First-principles data

rVV10 run on FePb2 in P42/mnm (remark: not the ground state; doubtful: it includes the strain energy of another functional's geometry) finished: ΔH_f = 0.46 eV atom⁻¹
PBEsol run on PbZn2CdSe2Te2 in Cm finished: ΔH_f = -0.39 eV atom⁻¹
LDA run on Ba3HfZrTiO9 in P3m1 (remark: doubtful: it includes the strain energy of another functional's geometry) finished: ΔH_f = -3.69 eV atom⁻¹
r2SCAN+rVV10 run on MnS2 in P-3m1 finished: ΔH_f = -0.90 eV atom⁻¹ [expt.: MnS2 (Pa-3): formation enthalpy = -210 kJ/mol, or -0.72 eV/atom (298 K, thermochemical tables)]
OFR2 run on ordered Ga0.8In0.2 in C2/m finished: ΔH_f = 0.04 eV atom⁻¹
OFR2 run on Rb2SnH6 in P-3m1 finished: ΔH_f = -0.07 eV atom⁻¹
r2SCAN run on KLa2TaS4O2 in P-1 finished: ΔH_f = -2.41 eV atom⁻¹
SevenNet-l3i5 (machine-learned potential) run on Sr3CaRh4Sn4 in I4mm finished: ΔH_f = -0.68 eV atom⁻¹
rev-vdW-DF2 run on PbF3 in Fm-3m (remark: doubtful: it includes the strain energy of another functional's geometry) finished: ΔH_f = -2.17 eV atom⁻¹
PET-OMat-S+D3(BJ) (machine-learned potential) run on Cd4ZnHgSe6 in P1 finished: ΔH_f = -0.49 eV atom⁻¹
LDA run on CaAl2Bi2 in R-3m finished: ΔH_f = -0.28 eV atom⁻¹
PBEsol run on HfNb2V3N6 in P312 finished: ΔH_f = -1.19 eV atom⁻¹
LDA run on Sc2RuNi in Fm-3m finished: ΔH_f = -0.58 eV atom⁻¹
r2SCAN-L run on TaWCN in Pmm2 finished: ΔH_f = -0.72 eV atom⁻¹
TM run on Mg3Nb2 in R-3m finished: ΔH_f = 0.20 eV atom⁻¹
PBEsol run on ordered In0.2Al0.8Sb in R3m finished: ΔH_f = -0.10 eV atom⁻¹
r2SCAN run on ordered Hf0.8Zr0.2 in I4/m finished: ΔH_f = 0.08 eV atom⁻¹
PET-OMat-S (machine-learned potential) run on Ta2Ge3 in I4/mmm finished: ΔH_f = -0.08 eV atom⁻¹
BEEF-vdW run on InAsS in P21/m finished: ΔH_f = -0.35 eV atom⁻¹
PET-MAD-S 1.6+D3(BJ) (machine-learned potential) run on ScAt3 in Cmcm (remark: doubtful: it relaxed to a cell whose proportions differ from the given one's by over 8%) finished: ΔH_f = -1.21 eV atom⁻¹
HSE06 run on TiV5Sn2 in P-4m2 (remark: doubtful: it includes the strain energy of another functional's geometry) finished: ΔH_f = -0.14 eV atom⁻¹
BLYP run on Co2PbGe2 in P-3m1 finished: ΔH_f = 0.31 eV atom⁻¹
PBEsol run on Na2Li2ZrO4 in C2/m finished: ΔH_f = -2.34 eV atom⁻¹
revTPSS run on SnTi2Se6 in C2/m (remark: doubtful: it includes the strain energy of another functional's geometry) finished: ΔH_f = -0.89 eV atom⁻¹